First-principles data

Compound & Space group & Case & Functional & Remark & Result & expt. \\
\hline
SnGaNi & F-43m & - & DFT (PBEsol) & - & cell volume per atom 17.1 Å^3/atom & - \\
Pb5Sn3O12 & P1 & ε_biax = -0.5% in the (001) plane & MACE-MPA-0 (machine-learned potential) & - & strain energy 0.363 meV per atom; average in-plane stress (σ_xx + σ_yy)/2 (tensile > 0) -0.748 GPa & - \\
scheelite-type ZrSiO4 & - & - & PET-MAD-S 1.6 (machine-learned potential) & - & cell volume per atom 9.8 Å^3/atom & volume 10.09 Å³/atom (diffraction) \\
Ti5ZrN6 & P-3m1 & - & DFT (PBEsol) & - & bulk modulus B_0 292 GPa & - \\
Zn2Mg2SeTe3 & R3m & +1% uniaxial strain along [11-20] & r2SCAN meta-GGA & without LO-TO splitting & highest phonon wavenumber at q = 0 (without LO–TO splitting) 290 cm-1 & - \\
Al3Cu2ZnZr2Sc & Amm2 & - & PET-OMAD-S (machine-learned potential) & - & cell volume per atom 16.6 Å^3/atom & - \\
Cu2AuMg & I4/mmm & - & HSE06 hybrid DFT & without LO-TO splitting & highest phonon wavenumber at q = 0 (without LO–TO splitting) 264 cm-1 & - \\
CrMoV2 & Fm-3m & ε_[110] = +0.75%, uniaxial & MACE-MPA-0 (machine-learned potential) & - & strain energy 0.343 meV per atom; σ (uniaxial, tension positive) 1.083 GPa & - \\
SiC & P-6m2 & at 1 GPa & DFT-LDA & - & cell volume per atom 12.7 Å^3/atom & SiC (24-layer polytype, R3m) at ambient pressure: volume 10.37 Å³/atom (diffraction) \\
MgKRbO2 & I4mm & - & DFT (PBEsol) & - & calculated smallest valence-to-conduction band gap at the same k-point 0.895 eV & - \\
ordered K0.5Na0.5PbBr3 & R3 & ε_[1-100] = +1.6%, uniaxial & HSE06 hybrid DFT & - & calculated VBM–CBM gap 3.49 eV & - \\
BaSbBiO6 & P312 & - & r2SCAN meta-GGA & - & average electron effective mass 0.51 m_0 & - \\
ordered Cd0.8Hg0.2S0.6Te0.4 & R3m & - & DFT (PBEsol) & - & wavenumber of the lowest-lying optical phonon at the Brillouin zone centre (negative if imaginary) 20.08 cm-1 & - \\
In2S2Se & Imm2 & - & mBJ & - & direction-averaged hole mass m_h (harmonic mean) 1.183 m_0 & - \\
LaKGe2O6 & Imm2 & - & DFT-LDA & doubtful & direction-averaged hole mass m_h (harmonic mean) 1.168 m_0 & - \\
Mo2CrTa3 & P4/mmm & same cell size and shape as Ta3WMo2 & r²SCAN+rVV10 & - & near-Fermi-level density of states (DOS, window half-width ≈ 0.2 eV) 0.904 states/eV per atom & - \\